Calculated properties

r2SCAN predicts that monoclinic C4HfMoNb2 in C2/m (uniaxial [001] strain of -1.5%) has a longest distance from Nb to its first shell of neighbours of 2.250 Å and a mean transverse strain of 0.392 %. AFQMC predicts that tetragonal FIRb in I4/mmm has a cohesive energy of 2.945 eV/atom. LAK predicts that ZrCoNi2Al4 in P4/mmm (on the lattice of TiCoNi2Al4) has a density of states within about 0.2 eV of the Fermi level of 0.416 states/eV per atom. TPSS gives HfPtS3Te in P3m1 (+4.5% uniaxial strain along [0001]) (remark: doubtful) a hole mass (harmonic mean over directions) of 3.317 m_e. As measured, GeNi3 (Pm-3m) has a formation enthalpy of -117 kJ/mol. SevenNet-l3i5 (machine-learned potential) predicts that L12 GeNi3 in Pm-3m has a formation energy of -0.28 eV per atom. rMS-RPBEl gives orthorhombic GaIn5Sb6 in C222 ((010) in-plane biaxial strain of +3%, no out-of-plane cell relaxation) an energy relative to the unstrained cell of 16.35 meV/atom and a mean in-plane stress, positive in tension of 2.349 GPa. PET-OMat-S (machine-learned potential) predicts that tetragonal Cs2MgP2Sn in P-4m2 has a volume of 45.6 Å³ per atom. PBEsol gives tetragonal Al3FeRh2 in P4/mmm (shear strain of +5.4% between the [100] and [001] directions) a density of states within about 0.2 eV of the Fermi level of 0.548 states/eV per atom, an energy relative to the unstrained cell of 14.73 meV/atom and a shear stress of 6.986 GPa. TM predicts that tetragonal IrNiP in P4/nmm has a volume of 11.9 Å³ per atom. MACE-MPA-0 (machine-learned potential) predicts that rhombohedral Ca2Pt9Sr in R-3m has a lowest optical phonon at the zone centre (negative if imaginary) of 52.07 cm⁻¹. PET-OMAD-S (machine-learned potential) gives rhombohedral NbPb2Ru3V in R3m a formation energy of 0.15 eV per atom. PBEsol gives PuZn2 in P6/mmm a transverse speed of sound in a polycrystal of 2.073 km/s and an elastic Debye temperature of 263.0 K. PBEsol+DMFT gives Pt5NiAs in P4/mmm a largest lasting moment of a d shell in the paramagnet of 0.595 μB, a largest instantaneous moment of a d shell of 1.070 μB and a mass enhancement of the quasiparticles of 1.508. PET-OMat-S (machine-learned potential) gives tetragonal AlCo4GeMn2 in P4/mmm a volume of 11.6 Å³ per atom. r2SCAN gives orthorhombic Pb2SeSnTe2 in Immm (remark: doubtful: it includes the strain energy of another functional's geometry) a formation energy of -0.45 eV per atom. optB88-vdW gives rhombohedral I6PtSr in R-3m (remark: doubtful: the gap is so narrow that the bands may be inverted) a mean electron effective mass of 0.17 electron masses. HISS+SOC gives rhombohedral NbPtSe6Sn in R3 a density of states within about 0.2 eV of the Fermi level of 0.274 states/eV per atom. In experiments on CoPt3 (Pm-3m), the ordered moment is 1.64 μB (L1_2 ordered, for Co, bulk, chemically ordered, polarized neutron scattering). vdW-DF-cx predicts that L12 CoPt3 has a density of states within about 0.2 eV of the Fermi level of 1.440 states/eV per atom, a mean Fermi velocity of 3.219 10⁵ m/s, a spin polarisation near the Fermi level of -41.12 % and a largest spin moment on one atom of 1.886 μB. LAK predicts that trigonal F6MoPb in P312 has a theoretical band gap of 0.57 eV. AM05 gives monoclinic S7SeSn2Zr2 in Cm a theoretical band gap of 0.22 eV. PET-OMat-S (machine-learned potential) predicts that hexagonal Cu3V in P63/mmc (remark: not the ground state) has a bulk modulus of 121 GPa. When SnSe (GeS-type orthorhombic (Phase I), Pnma) is measured, the bulk modulus is 39.8 GPa (powder, 300 K, EOS fit to synchrotron XRD P-V data). rVV10 predicts that rhombohedral stannous selenide in R-3m has a bulk modulus of 28 GPa. r²SCAN+D3(BJ) gives orthorhombic GeSeTe in Immm (at p = 4.5 GPa) a longest distance from Te to its first shell of neighbours of 2.569 Å and a change in volume of -10.91 %. vdW-DF-cx predicts that triclinic C10H10Cl2HgN6O2 in P-1 (remark: doubtful) has a mean electron effective mass of 5.74 electron masses. LDA gives triclinic C10H10O4Te2 in P-1 (at p = 1 GPa) a theoretical band gap of 2.18 eV. r²SCAN+SOC predicts that rhombohedral MoSSc2 in R-3m has a density of states within about 0.2 eV of the Fermi level of 0.704 states/eV per atom, a largest spin moment on one atom of 0.724 μB and a largest orbital moment on one atom, in size of 0.016 μB. AM05 gives stannite-type copper cadmium tin sulphide (+1% strain along [110], no Poisson relaxation) an energy relative to the unstrained cell of 0.771 meV/atom and a uniaxial stress, positive in tension of 1.145 GPa. As measured, MgSnN2 (alloy, Fm-3m) has a band gap of 2.3 eV. B1WC gives MgSnN2 in R-3m a theoretical band gap of 3.26 eV. vdW-DF2 gives Mn2Fe3Co3 in R-3m (remark: doubtful: it includes the strain energy of another functional's geometry) a formation energy of 0.17 eV per atom. Experiment gives RbO3I (Pm-3m) a volume of 18.47 Å³/atom (diffraction). PET-OMAD-S (machine-learned potential) predicts that RbO3I in R3m has a volume of 17.8 Å³ per atom. r2SCAN gives CoPtCu5 in R3m a formation energy of 0.02 eV per atom. PBEsol+DMFT gives monoclinic CuIn4O7 in C2/m (in the Y4CuO7 lattice) a largest lasting moment of a d shell in the paramagnet of 0.729 μB and a largest instantaneous moment of a d shell of 0.908 μB.